{"compound": "TaNbN2", "space_group": "P3m1", "method": "DFT (LDA)", "lattice parameter a [Å]": 3.125, "cell parameter along the c axis [Å]": 5.984, "mass density [g/cm3]": 9.907, "nearest-neighbor distance averaged over all atoms [Å]": 1.964}
{"compound": "Ga2TeSe", "space_group": "Fmmm", "method": "DFT-PBE", "lattice parameter a [Å]": 6.567, "lattice parameter b [Å]": 11.33, "cell parameter along the c axis [Å]": 11.43, "mass density [g/cm3]": 5.406, "nearest-neighbor distance averaged over all atoms [Å]": 2.724}
{"compound": "PtNiGeSi", "space_group": "P2_1", "method": "DFT-PBE", "lattice parameter a [Å]": 4.946, "lattice parameter b [Å]": 4.601, "cell parameter along the c axis [Å]": 5.147, "mass density [g/cm3]": 10.21, "nearest-neighbor distance averaged over all atoms [Å]": 2.425, "lattice angle β of the conventional cell [deg]": 99.95}
{"compound": "Ga3Al2PAs4", "space_group": "R3m", "system": "+1% uniaxial strain along [0001]", "method": "DFT-PBE", "lattice parameter a [Å]": 4.019, "cell parameter along the c axis [Å]": 49.79, "mass density [g/cm3]": 4.247, "nearest-neighbor distance averaged over all atoms [Å]": 2.456, "distance from phosphorus to the closest atom in its first coordination shell [Å]": 2.400, "maximum first-shell P–neighbour separation r_max [Å]": 2.442}
{"compound": "NbSiC2", "space_group": "P3m1", "method": "DFT-PBEsol", "lattice parameter a [Å]": 3.196, "cell parameter along the c axis [Å]": 10.94, "mass density [g/cm3]": 4.977, "nearest-neighbor distance averaged over all atoms [Å]": 1.962}
{"compound": "Li2HfWO6", "space_group": "R3", "method": "DFT-PBE", "lattice parameter a [Å]": 5.216, "cell parameter along the c axis [Å]": 13.97, "mass density [g/cm3]": 7.150, "nearest-neighbor distance averaged over all atoms [Å]": 1.967}
{"compound": "AgMnTlO3", "space_group": "Pnma", "method": "PBE+U", "lattice parameter a [Å]": 13.49, "lattice parameter b [Å]": 3.727, "cell parameter along the c axis [Å]": 8.475}
{"compound": "VFe", "space_group": "Pm-3m", "method": "DFT-PBEsol", "lattice parameter a [Å]": 2.838, "mass density [g/cm3]": 7.755, "nearest-neighbor distance averaged over all atoms [Å]": 2.458, "distance from iron to the closest atom in its first coordination shell [Å]": 2.458, "maximum first-shell Fe–neighbour separation r_max [Å]": 2.458, "lab value": "a = 2.91 Å (295 K, experimental value quoted from the Pearson database)"}
{"compound": "low-temperature Ni3Sn2", "method": "DFT-PBEsol", "lattice parameter a [Å]": 7.060, "lattice parameter b [Å]": 5.147, "cell parameter along the c axis [Å]": 8.069, "mass density [g/cm3]": 9.367, "nearest-neighbor distance averaged over all atoms [Å]": 2.510, "distance from nickel to the closest atom in its first coordination shell [Å]": 2.472, "lab value": "a = 7.121, b = 5.193, c = 8.145 Å (powder XRD, on the paper's own axes)"}
{"compound": "InAl4P2As3", "space_group": "R3m", "system": "+1% uniaxial strain along [0001]", "method": "DFT-PBEsol", "lattice parameter a [Å]": 4.000, "cell parameter along the c axis [Å]": 49.78, "mass density [g/cm3]": 3.679, "nearest-neighbor distance averaged over all atoms [Å]": 2.442, "distance from phosphorus to the closest atom in its first coordination shell [Å]": 2.384, "maximum first-shell P–neighbour separation r_max [Å]": 2.555}
{"compound": "HfZrO4", "space_group": "P-4m2", "system": "+0.75% biaxial strain in the (001) plane", "method": "DFT (LDA)", "lattice parameter a [Å]": 3.571, "cell parameter along the c axis [Å]": 5.080, "mass density [g/cm3]": 8.554, "nearest-neighbor distance averaged over all atoms [Å]": 2.070, "distance from hafnium to the closest atom in its first coordination shell [Å]": 2.064, "maximum first-shell Hf–neighbour separation r_max [Å]": 2.320}
{"compound": "FeCo6Pt", "space_group": "P4/mmm", "system": "-1.5% biaxial strain in the (110) plane", "method": "DFT-PBEsol", "lattice parameter a [Å]": 3.555, "cell parameter along the c axis [Å]": 7.002, "mass density [g/cm3]": 11.35, "nearest-neighbor distance averaged over all atoms [Å]": 2.459, "distance from platinum to the closest atom in its first coordination shell [Å]": 2.480, "maximum first-shell Pt–neighbour separation r_max [Å]": 2.547}